DFT results

Calculations on the rubidium lithium oxide Rb₂Li₄O₃ [I4/mmm] with r²SCAN+rVV10 yield an atomic volume of 12.6 Å3/atom.

Calculations on B2 C1 Ni2 Yb1 [I4/mmm] with r2SCAN yield an atomic volume of 10.6 Å3/atom.

Calculations on the La-Th-Au compound LaThAu [Pnma] (ISPIN = 1) with r²SCAN+rVV10 yield a calculated density of 10.79 g cm⁻³, a cohesive energy of the solid of 5.26 eV atom⁻¹ and an electronic density of states at the Fermi level N(E_F) of 1.129 per eV per atom.

Calculations on the thallium calcium oxide Tl₂CaO₄ [Cmcm] with HSE06 yield a calculated minimum direct band gap of 1.32 eV.

With r²SCAN with independent particles and HSE06's gap, where absorption reaches 1 per μm, we obtain for the yttrium aluminum oxide YAlO₃ [R3̄c] (gap: HSE06, wavelength: 589, thickness: 500) (remark: 0.45 eV above the gap) a photon energy at α = 1 × 10⁴ cm⁻¹ of 7.19 eV.

Calculations on a (011) slab of barium platinum oxide Ba₃PtO [Cmcm] with r²SCAN+rVV10 yield an E_surf of 0.45 J m⁻².

With r²SCAN+rVV10, we obtain for Cl1 O3 Pb1 V1 [Pca2₁] a ΔE_f of -2.10 eV atom⁻¹.

Calculations on a (0001) slab of Sr-Cu compound SrCu [P6₃/mmc] with r²SCAN+rVV10 yield a WF of 2.84 eV.

With r2SCAN, we obtain for the yttrium niobium oxide YNb₃O₃ [Pm3̄m] a net magnetization of 0.00 μB/atom.

Calculations on SnS doped to 10^15.6 cm⁻³ with silver, grown at 300 °C in 10^0 bar of hydrogen with the anion chemical potential a fraction 1 of the way from the anion-poor to the anion-rich limit, and subsequently annealed at 250 °C with VASP (PBEsol with hybrid band edges) (remark: hydrogen from H2 or its compound with the anion, whichever gives it the lower chemical potential) yield a log10 of the free hole concentration p in cm⁻³ of 18.29, an acceptor ionization energy E_A of 0.00140 eV, a log10 concentration at the solubility limit (at./cm³) of 18.31 and a supersaturation Δμ of -0.327 eV.

With HSE06, we obtain for the silver rhodium chloride Ag₃RhCl₆ [R3] a calculated minimum direct band gap of 2.98 eV.

Calculations on the (0001) surface of LiAlPH [P3m1] with r²SCAN+rVV10 (remark: may be polar) yield an E_surf of 1.00 J m⁻².

Calculations on a (001)-oriented Br1 O1 Tl1 surface [Pmmn] with band alignment in G0W0 (on r²SCAN's bands) yield an ionization energy (G0W0) of 8.02 eV and an E_vac − E_CBM (G0W0, most stable face) of 6.43 eV.

With r²SCAN+rVV10, we obtain for Bi4 Se1 Sn2 Te1 [R3m] a calculated density of 8.13 g cm⁻³, a cohesive energy of the solid of 2.94 eV atom⁻¹ and an electronic density of states at the Fermi level N(E_F) of 0.029 per eV per atom.

With HSE06, we obtain for the rubidium sodium thorium phosphide RbNa₃Th₂P₄ [P3̄m1] a calculated band-gap energy of 1.59 eV.

With Quantum ESPRESSO (PBE), we obtain for 20 µm of 2H-BP, doped to 2e15 cm⁻³ (remark: an upper limit) a log₁₀ tunnelling current density at breakdown of -20 A/cm².

Calculations on Al1 H1 O2 [Pmn2₁] with HSE06 yield a calculated minimum direct band gap of 7.86 eV.

With r2SCAN, we obtain for Mg2RhTaO6 [R3] a r2SCAN-calculated ε_inf of 4.73.

Calculations on the calcium copper antimonide CaCuSb [P6₃/mmc] with PBE yield an atomic volume of 23.7 Å3/atom. When CaCuSb (P63/mmc) is measured, the volume is 23.29 Å³/atom (diffraction).

With r2SCAN, we obtain for the (100) surface of B2 RhGa [Pm-3m] an E_surf of 1.52 J m⁻².

With r²SCAN+rVV10, we obtain for a (100) slab of lithium barium iodide Li₂BaI₄ [Pnma] an E_surf of 0.25 J m⁻².

Calculations on LiMgHfPd [P4/nmm] with PBEsol yield a ΔE_f of -0.41 eV atom⁻¹.

With r2SCAN, we obtain for the scandium lead oxide Sc₃PbO [Pm3̄m] a calculated band-gap energy of 0.00 eV.

Calculations on the Ba-Sr-Pt-Bi compound BaSrPtBi [F4̄3m] with r2SCAN yield a ΔE_f of -0.73 eV atom⁻¹.